{"formula": "Zn₂ZrTiO₆", "sg": "#12", "case": "+2% equibiaxial strain in (001)", "xc": "r2SCAN meta-GGA", "conduction-band effective mass [m0]": 1.30}
{"formula": "Sn₉Si₇", "sg": "#6", "xc": "rSCAN", "remark": "doubtful: it includes the strain energy of another functional's geometry", "formation energy per atom [eV/atom]": 0.18}
{"formula": "GeSi₄C₅", "sg": "#8", "case": "pressure: 4 GPa", "xc": "HSE06@PBE", "theoretical VBM–CBM gap [eV]": 2.31}
{"formula": "CdZn3S4", "sg": "P3m1", "case": "-1% biaxial strain in the (0001) plane", "xc": "HSE06 hybrid DFT", "theoretical minimum direct energy gap [eV]": 2.797, "measured": "Cd0.25Zn0.75S (alloy, P63mc): band gap = 3.2 eV (film, optical absorption)"}
{"formula": "WVB₂", "sg": "#25", "xc": "DFT (PBE)", "mass per unit volume [g/cm^3]": 9.836, "mean nearest-neighbour distance [Å]": 2.013, "length of lattice vector a [Å]": 2.964, "cell length b [Å]": 3.174, "unit cell dimension c [Å]": 4.601, "average distance from the B site to its 6 nearest neighbors [Å]": 2.097}
{"formula": "SrSc2HfO6", "sg": "Imm2", "xc": "DFT (PBEsol)", "mass per unit volume [g/cm^3]": 6.006, "mean nearest-neighbour distance [Å]": 2.062, "length of lattice vector a [Å]": 5.753, "cell length b [Å]": 7.933, "unit cell dimension c [Å]": 5.477, "average distance from the Sc site to its 6 nearest neighbors [Å]": 2.106}
{"formula": "Ga₃AlN₂AsP", "sg": "#8", "case": "-1.5% equibiaxial strain in (010)", "xc": "vdW-DF-cx", "electronic DOS in a window of about ±0.2 eV centered on the Fermi energy [states/eV per atom]": 0.078}
{"formula": "AlB₇As₈", "sg": "#187", "xc": "PBE+D3(BJ)", "formation energy per atom [eV/atom]": 0.63}